DFT results

Si$_{2}$CGe (space group P3m1)
functional: GGA-PBEsol
N(E) within ~0.2 eV of E$_{F}$: 0.262 states/eV per atom

SnHfO$_{4}$(110) slab (space group I4$_{1}$md), 7.3 Å thick film
functional: LDA
conduction band minimum below the vacuum level: 5.77 eV

InSbGaAl$_{2}$As$_{5}$ (space group Cm)
functional: PBE+D3
E$_{f}$: -0.22 eV per atom

MoSiC$_{2}$ (space group P6$_{3}$mc)
functional: PET-OMAD-S (machine-learned potential)
C$_{44}$: 49.44 GPa

HfTiN$_{2}$(100) slab (space group P4/nmm), 4.7 Å thick film
functional: GGA-PBEsol
remark: doubtful: it includes the strain energy of another functional's geometry
surface energy σ: 3.14 J/m²

Na$_{2}$TeO$_{3}$(100) slab (space group Pma2), 15.9 Å thick film
functional: r²SCAN
mean nearest-neighbor separation: 2.029 angstrom
film thickness t from the outermost nuclear positions: 13.49 angstrom
minimum atomic pair distance r$_{min}$: 1.883 angstrom

SrPb (space group Cmcm)
functional: GGA-PBE
lattice constant a: 5.124 angstrom
unit-cell edge length b: 12.41 angstrom
cell parameter along the c axis: 4.713 angstrom
D$_{calc}$: 6.535 g/cc
mean nearest-neighbor separation: 3.328 angstrom
minimum atomic pair distance r$_{min}$: 3.156 angstrom
experiment: a = 5.018, b = 12.23, c = 4.648 Å (diffraction, on the paper's own axes)

CdHgSTe (space group R3m)
functional: PET-OMat-S (machine-learned potential)
mean atomic volume: 31.6 Å3/atom

YBi$_{2}$SbS$_{6}$ (space group Cm), 2D slab, 2L
functional: PBE+D3(BJ)
calculated smallest direct gap: 1.093 eV

karrooite (MgTi2O5) (space group Cmcm)
functional: GGA-PBEsol
E$_{f}$: -3.11 eV per atom
experiment: formation enthalpy -2509 kJ/mol (298 K, NIST-JANAF thermochemical tables)

Pt (space group Fm-3m), (001) surface, 11.9 Å film
functional: LDA
remark: doubtful
N(E) within ~0.2 eV of E$_{F}$: 1.971 states/eV per atom

HfZrSe$_{4}$(11-20) slab (space group R-3m), 9.9 Å thick film
functional: GGA-PBE
N(E) within ~0.2 eV of E$_{F}$: 0.152 states/eV per atom

stannite-type Cu$_{2}$MnSnS$_{4}$
functional: GGA-PBE
N(E) within ~0.4 eV of E$_{F}$: 0.171 states/eV per atom
spin polarisation of the electronic states near the Fermi level: 12.55 %
highest spin moment of any atom: 3.934 μB
experiment: ordered moment 4.28 μB (single crystal, for Mn, 2 K, single-crystal neutron diffraction)

HfZrTi$_{2}$O$_{8}$ (space group Pm), neutral vacant O site (VO) (site 4 of 8), supercell of 24 atoms
functional: GGA-PBEsol
mean radial shift ⟨Δr⟩ of the defect's first neighbours (negative if inward): 0.040 angstrom
maximum displacement of a host atom from its unrelaxed position: 0.204 angstrom

W$_{2}$Se$_{3}$Te (space group C2/m), 2D slab, 2L
functional: PBE+D3(BJ)
calculated smallest direct gap: 1.204 eV

ullmannite (NiSbS), (001) slab, 5.9 Å thick film
functional: GGA-PBEsol
surface energy σ: 0.66 J/m²

CaCuP(11-20) slab (space group P6$_{3}$/mmc), 8.0 Å thick film
functional: optB88-vdW
remark: doubtful: it includes the strain energy of another functional's geometry
surface energy σ: 1.34 J/m²

Sr$_{4}$Se$_{3}$S (space group Pm-3m), neutral interstitial S (S$_\text{i}$), supercell of 32 atoms
functional: PBE0@PBE
calculated largest E$_{g}$ near the Fermi energy: 3.859 eV
calculated HOMO-LUMO gap: 3.859 eV

ZnGeO$_{3}$ (space group C2/m)
functional: rVV10
remark: doubtful: it includes the strain energy of another functional's geometry
E$_{f}$: -1.64 eV per atom

ZrV$_{2}$CN$_{2}$ (space group P3m1), S substitutional on N (S$_\text{N}$) (next to 3 V and 3 Zr), 25% S-doped
functional: optB88-vdW
N(E) within ~0.4 eV of E$_{F}$: 0.673 states/eV per atom

PdNiGeSi (space group P21/m), neutral Ge vacancy, 32-atom cell, from the pure elements
functional: r²SCAN
remark: doubtful: it includes the strain energy of another functional's geometry
E$_{form}$: 1.21 eV

Li$_{4}$NF (space group I4$_{1}$/a)
functional: GGA-PBEsol
effective mass of electrons: 0.49 m_e

MgCuO2 (space group I4_1/amd, tetragonal), neutral copper vacancy defect, 32 atoms per supercell, pure elements as reference
functional: LDA
E$_{form}$: 0.88 eV

TiWN2 (space group Pmm2), neutral Ti-on-W antisite, 32-atom cell
functional: GGA-PBEsol
remark: doubtful
net magnetic moment of the simulation cell (spin only): 0.301 μB
highest spin moment of any atom: 0.074 μB

Cd$_{4}$As$_{2}$S (space group P3m1)
functional: GGA-PBE
N(E) within ~0.2 eV of E$_{F}$: 0.078 states/eV per atom

VNbC$_{2}$ (space group P-6m2), neutral Nb-on-vanadium antisite defect (Nb$_\text{V}$), supercell of 36 atoms
functional: GGA-PBEsol
remark: doubtful
net magnetic moment of the simulation cell (spin only): 0.620 μB

HgAlInTe$_{4}$ (space group C2)
functional: GGA-PBEsol
lattice constant a: 8.660 angstrom
unit-cell edge length b: 12.21 angstrom
cell parameter along the c axis: 6.125 angstrom
D$_{calc}$: 6.182 g/cc
mean nearest-neighbor separation: 2.688 angstrom
mean Al–neighbor distance (4 nearest neighbors): 2.636 angstrom

Ca3TiCBi2 (space group P-6m2), S substituting for Bi, 1 in 8
functional: GGA-PBEsol
N(E) within ~0.4 eV of E$_{F}$: 0.680 states/eV per atom

MnP-type CrP(001) slab, 8.8 Å thick film
functional: GGA-PBEsol
remark: doubtful
mean nearest-neighbor separation: 2.277 angstrom
film thickness t from the outermost nuclear positions: 7.963 angstrom
minimum atomic pair distance r$_{min}$: 2.251 angstrom

novgorodovaite (CaCH$_{2}$O$_{3}$Cl), neutral vacant Ca site (VCa), 32-atom cell, chemical potentials of the pure elements
functional: GGA-PBEsol
E$_{form}$: 8.35 eV

HfCoNiSi$_{2}$(010) slab (space group C2/m), 5.5 Å thick film
functional: r²SCAN
N(E) within ~0.2 eV of E$_{F}$: 0.898 states/eV per atom

ordered PtS0.5Te0.5Se (space group P3m1)
functional: LDA
mean atomic volume: 20.0 Å3/atom